Computed values

[r²SCAN] Al8P4As3Sb (space group P3m1, trigonal), ε_[11-20] = -1.5%, uniaxial: cell parameter a = 3.975 angstrom, unit-cell edge length c = 26.26 angstrom, density = 3.203 g/cm^3, mean nearest-neighbour distance = 2.408 angstrom, d_min(Sb–first shell) = 2.548 angstrom, longest center-to-vertex distance in the Sb coordination polyhedron = 2.651 angstrom
[r²SCAN] Y3Sc2InN6 (space group C2/m, monoclinic), ε_[010] = +1.2%, uniaxial: cell parameter a = 10.54 angstrom, cell parameter along the b axis = 4.819 angstrom, unit-cell edge length c = 6.664 angstrom, density = 5.742 g/cm^3, mean nearest-neighbour distance = 2.293 angstrom, d_min(Sc–first shell) = 2.228 angstrom
[r²SCAN] rutile-type zirconia (space group P4_2/mnm, tetragonal), biaxially strained by +1% in the (001) plane: cell parameter a = 4.919 angstrom, unit-cell edge length c = 3.240 angstrom, density = 5.221 g/cm^3, mean nearest-neighbour distance = 2.110 angstrom, d_min(O–first shell) = 2.110 angstrom, longest center-to-vertex distance in the O coordination polyhedron = 2.126 angstrom [measured: unstrained ZrO2 (phase not stated): density 5.68 g/cm³ (powder, 298 K)]
[r²SCAN] ZnSiN2 (space group I-42d), +1% biaxial strain in the (110) plane: cell parameter a = 4.450 angstrom, unit-cell edge length c = 8.382 angstrom, density = 4.862 g/cm^3, mean nearest-neighbour distance = 1.823 angstrom, d_min(Si–first shell) = 1.751 angstrom, longest center-to-vertex distance in the Si coordination polyhedron = 1.755 angstrom
[r2SCAN+rVV10] NbMo2Se2Te4 (space group P3m1, trigonal), at 4.5 GPa: cell parameter a = 3.453 angstrom, unit-cell edge length c = 20.02 angstrom, density = 7.656 g/cm^3, mean nearest-neighbour distance = 2.656 angstrom, d_min(Mo–first shell) = 2.688 angstrom, longest center-to-vertex distance in the Mo coordination polyhedron = 2.697 angstrom
[r2SCAN+D3(BJ)] TiPt2S3Se3 (space group P3m1, trigonal), biaxially strained by -3% in the (0001) plane: cell parameter a = 3.474 angstrom, unit-cell edge length c = 17.33 angstrom, density = 7.071 g/cm^3, mean nearest-neighbour distance = 2.425 angstrom, d_min(S–first shell) = 2.380 angstrom, longest center-to-vertex distance in the S coordination polyhedron = 2.409 angstrom
[r²SCAN] Mg3ZnO4 (space group Pmm2, orthorhombic), at 8 GPa: cell parameter a = 3.427 angstrom, cell parameter along the b axis = 4.153 angstrom, unit-cell edge length c = 5.910 angstrom, density = 3.994 g/cm^3, mean nearest-neighbour distance = 1.969 angstrom, d_min(Mg–first shell) = 1.959 angstrom
[r²SCAN] Ca3AlGa2Si2NbO14 (space group C2, monoclinic), ε_[100] = +1%, uniaxial: cell parameter a = 14.13 angstrom, cell parameter along the b axis = 8.033 angstrom, unit-cell edge length c = 4.946 angstrom, density = 3.903 g/cm^3, mean nearest-neighbour distance = 1.807 angstrom, d_min(Ga–first shell) = 1.831 angstrom
[r²SCAN] V2Ni2PtPd (space group Pmm2, orthorhombic), biaxially strained by -0.5% in the (100) plane: cell parameter a = 2.678 angstrom, cell parameter along the b axis = 3.569 angstrom, unit-cell edge length c = 7.960 angstrom, density = 11.36 g/cm^3, mean nearest-neighbour distance = 2.560 angstrom, d_min(Pd–first shell) = 2.591 angstrom
[r²SCAN] shandite-type Ni3In2Se2, biaxially strained by -0.75% in the (11-20) plane: cell parameter a = 5.397 angstrom, unit-cell edge length c = 14.05 angstrom, density = 7.863 g/cm^3, mean nearest-neighbour distance = 2.403 angstrom, d_min(Ni–first shell) = 2.261 angstrom, longest center-to-vertex distance in the Ni coordination polyhedron = 2.265 angstrom [measured: unstrained Ni3In2Se2 (R-3m): a = 5.414, c = 14.202 Å (293 K, X-ray diffraction)]
[r²SCAN] Hf2ZrS6 (space group Cm, monoclinic), ε_[100] = +1%, uniaxial: cell parameter a = 18.93 angstrom, cell parameter along the b axis = 3.682 angstrom, unit-cell edge length c = 5.885 angstrom, density = 5.185 g/cm^3, mean nearest-neighbour distance = 2.526 angstrom, d_min(S–first shell) = 2.512 angstrom
[r²SCAN] Na2TaBiO6 (space group R3, rhombohedral), biaxially strained by -1.6% in the (0001) plane: cell parameter a = 5.482 angstrom, unit-cell edge length c = 14.03 angstrom, density = 7.255 g/cm^3, mean nearest-neighbour distance = 2.043 angstrom, d_min(Bi–first shell) = 2.058 angstrom, longest center-to-vertex distance in the Bi coordination polyhedron = 2.104 angstrom
[r²SCAN] CaLaPdZn2 (space group Imm2), +2.4% biaxial strain in the (100) plane: cell parameter a = 4.665 angstrom, cell parameter along the b axis = 5.132 angstrom, unit-cell edge length c = 9.669 angstrom, density = 5.970 g/cm^3, mean nearest-neighbour distance = 2.793 angstrom, d_min(La–first shell) = 3.092 angstrom
[r²SCAN] germanium nitride (space group P31c, trigonal), ε_[11-20] = +1.2%, uniaxial: cell parameter a = 8.216 angstrom, unit-cell edge length c = 5.925 angstrom, density = 5.212 g/cm^3, mean nearest-neighbour distance = 1.834 angstrom, d_min(Ge–first shell) = 1.824 angstrom, longest center-to-vertex distance in the Ge coordination polyhedron = 1.853 angstrom [measured: unstrained Ge3N4 (α, P31c): a = 8.196, c = 5.93 Å, density 5.25 g/cm³]
[r²SCAN] V2GaC (space group P63/mmc), +3% biaxial strain in the (0001) plane: cell parameter a = 3.005 angstrom, unit-cell edge length c = 12.49 angstrom, density = 6.246 g/cm^3, mean nearest-neighbour distance = 2.198 angstrom, d_min(Ga–first shell) = 2.694 angstrom, longest center-to-vertex distance in the Ga coordination polyhedron = 3.005 angstrom [measured: unstrained V2GaC (MAX phase, P63/mmc): a = 2.93, c = 12.84 Å; unstrained V2GaC (P63/mmc): density 6.39 g/cm³ (theoretical density from lattice parameters)]
[r²SCAN] cubic GeTe (space group Fm-3m): cell parameter a = 5.975 angstrom, density = 6.236 g/cm^3, mean nearest-neighbour distance = 2.987 angstrom [measured: a = 6.01 Å (rocksalt), density 6.16 g/cm³ (cubic, 298 K)]
[r²SCAN] purple plague (AuAl2) (space group Fm-3m, cubic): cell parameter a = 6.010 angstrom, density = 7.677 g/cm^3, mean nearest-neighbour distance = 2.603 angstrom [measured: a = 6.01 Å (fluorite type), density 7.5 g/cm³ (C1)]
[GGA-PBEsol] InN (space group F-43m): cell parameter a = 4.987 angstrom, density = 6.900 g/cm^3, mean nearest-neighbour distance = 2.159 angstrom, average distance d_avg from N to the 4 nearest atoms = 2.159 angstrom [measured: a = 4.98 Å (cubic, 300 K), density 6.97 g/cm³ (cubic, X-ray)]
[r²SCAN] A15 niobium-tin (space group Pm-3n, cubic), ε_[111] = +1%, uniaxial: cell parameter a = 5.308 angstrom, density = 8.828 g/cm^3, mean nearest-neighbour distance = 2.732 angstrom, d_min(Nb–first shell) = 2.654 angstrom, longest center-to-vertex distance in the Nb coordination polyhedron = 3.285 angstrom, average transverse strain = -0.398 % [measured: unstrained Nb3Sn (A15, Pm-3n): a = 5.289 Å (stoichiometric composition); unstrained Nb3Sn (Pm-3n): density 8.92 g/cm³]
[r²SCAN] Ti3VC2N2 (space group R-3m, rhombohedral): cell parameter a = 3.002 angstrom, unit-cell edge length c = 29.41 angstrom, density = 5.351 g/cm^3, mean nearest-neighbour distance = 2.111 angstrom
[r²SCAN] Ti3Co2Cu3 (space group P-62m, hexagonal): cell parameter a = 6.542 angstrom, unit-cell edge length c = 2.850 angstrom, density = 7.106 g/cm^3, mean nearest-neighbour distance = 2.462 angstrom
[r²SCAN] BeMgCd2Te4 (space group P-42m), -1.6% biaxial strain in the (001) plane: cell parameter a = 6.222 angstrom, unit-cell edge length c = 6.397 angstrom, density = 5.154 g/cm^3, mean nearest-neighbour distance = 2.607 angstrom, d_min(Te–first shell) = 2.487 angstrom, longest center-to-vertex distance in the Te coordination polyhedron = 2.822 angstrom
[r²SCAN] CuAu-type NbIr, biaxially strained by -1.6% in the (110) plane: cell parameter a = 2.870 angstrom, unit-cell edge length c = 3.809 angstrom, density = 15.10 g/cm^3, mean nearest-neighbour distance = 2.755 angstrom, d_min(Nb–first shell) = 2.755 angstrom, longest center-to-vertex distance in the Nb coordination polyhedron = 2.870 angstrom [measured: unstrained NbIr (L1_0, P4/mmm): density 15.2 g/cm³; unstrained NbIr (P4/mmm): a = 2.848, c = 3.863 Å (diffraction)]
[r²SCAN] 2H delafossite copper aluminum oxide, at 4 GPa: cell parameter a = 2.818 angstrom, unit-cell edge length c = 11.27 angstrom, density = 5.247 g/cm^3, mean nearest-neighbour distance = 1.865 angstrom, d_min(Al–first shell) = 1.890 angstrom, longest center-to-vertex distance in the Al coordination polyhedron = 1.890 angstrom [measured: CuAlO2 (P63/mmc) at ambient pressure: a = 2.863, c = 11.314 Å; CuAlO2 (delafossite, R-3m) at ambient pressure: density 5.06 g/cm³]